{"formula": "InBaF3", "sg": "Pm-3m", "xc": "DFT-PBE", "lowest optical phonon frequency at Γ (imaginary shown as negative) [cm^-1]": -201.8}
{"formula": "ordered In0.25Ga0.75N", "sg": "R3m, no. 160", "xc": "DFT-PBE", "cell volume per atom [Å3/atom]": 12.8}
{"formula": "ordered PbZr0.5Ti0.5O3", "sg": "Pmm2, no. 25", "xc": "DFT (LDA)", "remark": "doubtful", "directional harmonic mean hole mass ⟨1/mh*⟩⁻¹ [mₑ]": 0.513}
{"formula": "CoHfTa2O8", "sg": "P2, no. 3", "xc": "DFT-r2SCAN", "largest atomic spin magnetic moment [Bohr magnetons]": 2.710}
{"formula": "rutile hafnium oxide", "xc": "SevenNet-0 (machine-learned potential)", "modulus of rigidity (Hill average) [GPa]": 93.65, "E_VRH [GPa]": 242.1, "elastic constant C11 [GPa]": 245.7, "elastic constant C12 [GPa]": 164.2, "elastic constant C13 [GPa]": 137.5, "elastic constant C33 [GPa]": 408.3, "experiment": "HfO2 (P21/c): shear modulus 109.2 GPa (powder, sonic resonance at room temperature); HfO2 (monoclinic, P21/c): Young's modulus 240 GPa (298 K)"}
{"formula": "CrTiCN", "sg": "Cm, no. 8", "xc": "DFT-PBEsol", "smallest first-neighbour distance of carbon [Å]": 2.021, "d_max from C to its first coordination shell [Å]": 2.112}
{"formula": "CdI2-type hafnium diselenide", "case": "(0001) biaxial strain, ε = -1.6%", "xc": "B3PW91", "theoretical E_gap [eV]": 1.17, "experiment": "unstrained HfSe2 (P-3m1): band gap 1.1 eV"}
{"formula": "ordered In0.5Ga0.5N", "sg": "P3m1, no. 156", "xc": "DFT-PBEsol", "remark": "without LO-TO splitting", "highest phonon wavenumber at q = 0 (without LO–TO splitting) [cm^-1]": 646}
{"formula": "InGa2Sb3", "sg": "P3m1", "xc": "PET-OMat-S+D3(BJ) (machine-learned potential)", "remark": "without LO-TO splitting", "highest phonon wavenumber at q = 0 (without LO–TO splitting) [cm^-1]": 212}
{"formula": "PbSiP2", "sg": "R3m", "xc": "PET-MAD-S 1.6+D3(BJ) (machine-learned potential)", "cell volume per atom [Å3/atom]": 26.6}
{"formula": "TiSiO4 (titanium orthosilicate)", "sg": "Cmmm, no. 65", "xc": "DFT-PBEsol", "directional harmonic mean hole mass ⟨1/mh*⟩⁻¹ [mₑ]": 1.773, "modulus of rigidity (Hill average) [GPa]": 149.8, "E_VRH [GPa]": 376.1}
{"formula": "ordered CdSe0.5Te0.5", "sg": "P3m1, no. 156", "xc": "PET-OMat-S (machine-learned potential)", "lowest optical phonon frequency at Γ (imaginary shown as negative) [cm^-1]": 31.52}
{"formula": "MoSi2-type Au2Al", "case": "under uniaxial strain of -2% in the [001] direction", "xc": "DFT-PBEsol", "average transverse strain [%]": 0.958}
{"formula": "ZnSnS2", "sg": "P-6m2", "xc": "rev-vdW-DF2", "cell volume per atom [Å3/atom]": 27.6}
{"formula": "CuNiAl3", "sg": "P3m1, no. 156", "case": "constrained to the PtNiAl3 lattice", "xc": "revPBE", "DOS near EF (about ±0.2 eV) [states/eV per atom]": 0.210}
{"formula": "MoRe", "sg": "R-3m, no. 166", "case": "P = 16 GPa", "xc": "PET-OMat-S (machine-learned potential)", "enthalpy with the P3m1 phase taken as zero [meV per atom]": -1.49}
{"formula": "WFe2 Laves phase", "xc": "DFT-r2SCAN", "DOS near EF (about ±0.4 eV) [states/eV per atom]": 0.839, "spin polarization near the Fermi level [%]": -7.09, "largest atomic spin magnetic moment [Bohr magnetons]": 2.546}
{"formula": "Pb5C4Ge", "sg": "R3m, no. 160", "xc": "PET-MAD-S 1.6 (machine-learned potential)", "lowest optical phonon frequency at Γ (imaginary shown as negative) [cm^-1]": 23.57}
{"formula": "ordered Sn0.125Ge0.125Si0.75O2", "sg": "C2, no. 5", "case": "(010) biaxial strain, ε = +2%", "xc": "DFT-PBE", "theoretical direct gap Eg,dir [eV]": 3.939}
{"formula": "PbMgSSe", "sg": "R3m, no. 160", "case": "P = 2 GPa", "xc": "DFT-PBE", "change in cell volume [%]": -4.684}
{"formula": "BaTiF6 (barium hexafluorotitanate)", "sg": "P2/m, no. 10", "xc": "DFT-PBE", "cell volume per atom [Å3/atom]": 15.8}
{"formula": "TiSnO4", "sg": "Cmmm, no. 65", "xc": "DFT (LDA)", "crystal density [g/cm³]": 5.786, "mean nearest-neighbour distance [Å]": 1.964, "a-axis lattice constant [Å]": 6.578, "unit-cell edge length b [Å]": 6.595, "cell length c [Å]": 3.051, "mean distance between the titanium site and the 6 closest atoms [Å]": 1.954}
{"formula": "ordered Al2.5In1.5PSb2Bi", "sg": "Cm, no. 8", "xc": "PET-OMat-S (machine-learned potential)", "formation energy [eV atom⁻¹]": -0.09}
{"formula": "zinc blende boron phosphide", "xc": "DFT (LDA)", "mean electronic dielectric constant ε∞": 9.178, "experiment": "electronic permittivity 7.8 (300 K)"}
{"formula": "NiCu9", "sg": "P-6m2, no. 187", "case": "under uniaxial strain of +1% in the [11-20] direction", "xc": "DFT-PBEsol", "DOS near EF (about ±0.2 eV) [states/eV per atom]": 0.409, "spin polarization near the Fermi level [%]": -4.52, "largest atomic spin magnetic moment [Bohr magnetons]": 0.126, "uniaxial stress (tension positive) [GPa]": 2.033}
{"formula": "ordered Ga0.75Al0.25Sb0.5As0.5", "sg": "Cm, no. 8", "xc": "PET-MAD-S 1.6 (machine-learned potential)", "modulus of rigidity (Hill average) [GPa]": 32.74, "E_VRH [GPa]": 82.11}
{"formula": "Ga3PAsSb", "sg": "P3m1", "xc": "DFT-PBE", "B0 [GPa]": 57}
{"formula": "FeMnO2", "sg": "C2/m, no. 12", "xc": "DFT-PBE", "total magnetic moment per atom [μB per atom]": 0.00}
{"formula": "LuGaPAs", "sg": "Pmm2, no. 25", "case": "(010) biaxial strain, ε = +1.6%", "xc": "DFT-PBEsol", "energy relative to the unstrained structure [meV per atom]": 4.556, "mean in-plane stress σ∥ (positive = tensile) [GPa]": 1.845}
{"formula": "Ge2SbScTe5", "sg": "P3m1, no. 156", "xc": "DFT (LDA)", "cell volume per atom [Å3/atom]": 27.8}
{"formula": "KScTi2O6", "sg": "I-42m, no. 121", "xc": "DFT-PBEsol", "cell volume per atom [Å3/atom]": 10.9}
{"formula": "LaMnZn2", "sg": "P4/mmm", "xc": "PET-OMat-S (machine-learned potential)", "lowest optical phonon frequency at Γ (imaginary shown as negative) [cm^-1]": 87.62}